Simulation summary

DFT-HSE06 predicts that YRu2Cd3 in P6/mmm, #191 (at 5 GPa) has a calculated bandgap energy of 0.00 eV.
DFT-PBEsol gives Co2NiGe in P4/mmm, #123 (remark: doubtful: it relaxed to a cell whose proportions differ from the given one's by over 8%) an enthalpy of formation of -0.16 eV/atom.
DFT-r2SCAN gives Ni2Pd4Au3In3 in P3m1, #156 a density of 12.61 g cm⁻³, an average nearest-neighbor distance ⟨dNN⟩ of 2.664 angstrom, a lattice parameter a of 4.472 angstrom, a c-axis length of 11.24 angstrom and a d_avg (Au site to first-shell neighbours) of 2.924 angstrom.
PBE0@PBE predicts that demicheleite-(I) (bismuth sulfoiodide) has a calculated smallest direct gap of 3.187 eV. In the lab, BiSI (Pnma) shows a smallest direct gap of 1.63 eV (room-temperature photoluminescence peak).
DFT (LDA) predicts that ordered Sn0.5Ge0.5Se in P4/mmm, #123 has a C44 of 26.46 GPa, a Poisson's ratio (Hill) of 0.225, a longitudinal acoustic velocity (polycrystalline average) of 4.409 km/s, an aggregate shear-wave velocity VS of 2.626 km/s and an elastic Debye temperature θD of 302.4 K.
DFT-PBEsol predicts that L12 uranium trialuminide (+1.5% strain applied along the [001] axis) (remark: not the ground state) has a density of 7.002 g cm⁻³, an average nearest-neighbor distance ⟨dNN⟩ of 2.972 angstrom, a shortest center-to-vertex distance in the U coordination polyhedron of 2.972 angstrom, a first-shell U bond distance (max.) of 3.000 angstrom and an average lateral strain of -0.358 %. In experiments on unstrained UAl3 (AuCu3 type, Pm-3m), the density is 6.8 g/cm³ (X-ray density).
PET-OMat-S (machine-learned potential) predicts that Sc4Pt3In in R-3m, #166 has a C44 of 12.88 GPa, a Poisson's ratio (Hill) of 0.400, a longitudinal acoustic velocity (polycrystalline average) of 3.886 km/s, an aggregate shear-wave velocity VS of 1.587 km/s and an elastic Debye temperature θD of 200.2 K.
DFT-HSE06 predicts that RhCo6Pt in P-6m2, #187 has an enthalpy of formation of -0.20 eV/atom.